{"formula": "Ag3CsSe2", "sg": "C2/m", "case": "(001) slab, Cs-terminated, with Se beneath, from the bulk band edges", "xc": "hybrid DFT (HSE06)", "electron affinity [eV]": 1.8}
{"formula": "Mg3SSe2", "sg": "Cc", "case": "(010) slab, Mg2Se2-terminated, with Mg2SeS beneath, from the bulk band edges", "xc": "r2SCAN+rVV10", "electron affinity [eV]": 3.1}
{"formula": "Al4O7Sr", "sg": "C2/c", "case": "(001) slab, O-terminated, with O and O beneath, from the bulk band edges", "xc": "DFT (r2SCAN)", "electron affinity [eV]": 1.9}
{"formula": "MgO4Ru", "sg": "P2/c", "case": "(110) slab, terminated by 4 O, with Mg2Ru2 beneath, from the bulk band edges", "xc": "DFT (r2SCAN)", "electron affinity [eV]": 5.9}
{"formula": "α-H2Mg", "sg": "P42/mnm", "case": "(100) slab, H-terminated, with Mg beneath, from the bulk band edges", "xc": "hybrid DFT (HSE06)", "electron affinity [eV]": 2.5}
{"formula": "O12ScY7", "sg": "C2/c", "case": "(001) slab, Y-terminated, with Y2O6 beneath, from the bulk band edges", "xc": "DFT (r2SCAN)", "electron affinity [eV]": 0.4}
{"formula": "CaO3Ti", "sg": "Cmcm", "case": "(110) slab, terminated by 2 O, with O beneath, from the bulk band edges", "xc": "hybrid DFT (HSE06)", "electron affinity [eV]": 3.6}
{"formula": "brookite O2Ti", "sg": "Pbca", "case": "(010) slab, O-terminated, with Ti beneath, from the bulk band edges", "xc": "hybrid DFT (HSE06)", "electron affinity [eV]": 4.9, "experimental value": "O2Ti (rutile, P42/mnm): electron affinity = 4 eV (single crystal, vacuum-reduced n-type, derived using Au work function 4.9 eV, Au Schottky barrier height)"}
{"formula": "Na2UTeO7", "sg": "Ama2", "case": "(010) surface, ending in half a plane of Na2Te2 over O and 2 O, from the bulk band edges", "xc": "hybrid DFT (HSE06)", "electron affinity [eV]": 2.4}
{"formula": "Ge4TeSe3", "sg": "Pmn21", "case": "(110) surface, ending in Se over Ge, from the bulk band edges", "xc": "hybrid DFT (HSE06)", "electron affinity [eV]": 3.9}
{"formula": "O13Sr5V3", "sg": "P63/m", "case": "(10-11) slab, terminated by a half layer of O, with a half layer of Sr, O, a half layer of O and SrVO beneath, from the bulk band edges", "xc": "DFT (r2SCAN)", "electron affinity [eV]": 4.3}
{"formula": "layered perovskite Ca3O7Ti2", "case": "(100) slab, O-terminated, with Ca beneath, from the bulk band edges", "xc": "hybrid DFT (HSE06)", "electron affinity [eV]": 1.2}
{"formula": "AlPO4-31", "sg": "R-3", "case": "(10-10) surface, ending in O (out of 4 O) over AlPO, O, 3 O (out of 4 O) and AlPO3, from the bulk band edges", "xc": "DFT (r2SCAN)", "electron affinity [eV]": 4.0}
{"formula": "GeN4SiZn2", "sg": "P21", "case": "(001) slab, N-terminated, with ZnGe beneath, from the bulk band edges", "xc": "hybrid DFT (HSE06)", "electron affinity [eV]": 2.8}
{"formula": "CuSiO3", "sg": "Pmma", "case": "(001) surface, ending in O (out of SiO) over Si (out of SiO) and 2 O, from the bulk band edges", "xc": "hybrid DFT (HSE06)", "electron affinity [eV]": 3.8}
{"formula": "monoclinic Cl3CsSn", "case": "(001) slab, Cl-terminated, with Sn beneath, from the bulk band edges", "xc": "r2SCAN+rVV10", "electron affinity [eV]": 3.1, "experimental value": "Cl3CsSn (Pm-3m): electron affinity = 3.47 eV (film, IPES aligned with DFT DOS)"}
{"formula": "La5NO2S4", "sg": "C2/m", "case": "(010) slab, La5NO2S4-terminated, with La5NO2S4 beneath, from the bulk band edges", "xc": "DFT (r2SCAN)", "electron affinity [eV]": 2.3}
{"formula": "B2O4Zn", "sg": "C2/c", "case": "(010) slab, Zn-terminated, with 2 O beneath, from the bulk band edges", "xc": "DFT (r2SCAN)", "electron affinity [eV]": 2.0}
{"formula": "w-BN", "case": "(11-20) slab, BN-terminated, with BN beneath, from the bulk band edges", "xc": "DFT (r2SCAN)", "electron affinity [eV]": 0.9, "experimental value": "BN (cubic, F-43m): electron affinity = -0.3 eV"}
{"formula": "CuGa4InSe8", "sg": "P-42m", "case": "(103) slab, terminated by a half layer of CuIn, with 2 Se beneath, from the bulk band edges", "xc": "r2SCAN+rVV10", "electron affinity [eV]": 4.5}
{"formula": "Ba4CaS5", "sg": "R-3m", "case": "(10-14) slab, S-terminated, with Ba, S and Ba beneath, from the bulk band edges", "xc": "hybrid DFT (HSE06)", "electron affinity [eV]": 2.7}
{"formula": "F6H6O2Zr", "sg": "C2/c", "case": "(11-2) slab, F-terminated, with F, H and F beneath, from the bulk band edges", "xc": "r2SCAN+rVV10", "electron affinity [eV]": 2.6}
{"formula": "F6MnSnZn", "sg": "P-31c", "case": "(10-10) slab, terminated by Zn (out of ZnMn), with a half layer of F, a half layer of F, Mn (out of ZnMn) and Sn2F4 beneath, from the bulk band edges", "xc": "r2SCAN+U", "electron affinity [eV]": 3.1}
{"formula": "K2O8S2", "sg": "P-1", "case": "(001) slab, O-terminated, with O and K beneath, from the bulk band edges", "xc": "DFT (r2SCAN)", "electron affinity [eV]": 2.6}